| Formula | Space group | measured | Method | Atomic volume [Å³/atom] |
|---|---|---|---|---|
| TaRu2Au | P4/mmm, No. 123 | - | r²SCAN | 15.1 |
| YIrB4 | Cmmm, No. 65 | - | r²SCAN | 10.2 |
| TaPdAu4 | C2/m, No. 12 | - | r²SCAN | 16.8 |
| NiRhNbO6 | P4_2nm, No. 102 | - | r2SCAN+U | 10.8 |
| C4H8Br2N4 | P2_1/c, No. 14 | volume = 11.88 Å³/atom (173 K, diffraction) | r2SCAN+rVV10 | 11.4 |
| La2MgPd3Sn4 | P-4m2, No. 115 | - | r²SCAN | 23.4 |
| WCoB | P2_1/m, No. 11 | WCoB (Pnma): volume = 10.20 Å³/atom (diffraction) | r²SCAN | 10.1 |
| Tl2BiAuCl6 | P1, No. 1 | - | r2SCAN+rVV10 | 29.0 |
| Ba4PtIn | P2_1/m, No. 11 | - | r²SCAN | 41.2 |
| CaAg2TiF8 | P2/m, No. 10 | - | r²SCAN | 15.1 |
| AuNpO2(TeO3)2 | C2/m | - | r2SCAN+rVV10 | 15.8 |
| TlBi3O4Br2 | Amm2, No. 38 | - | r²SCAN | 21.3 |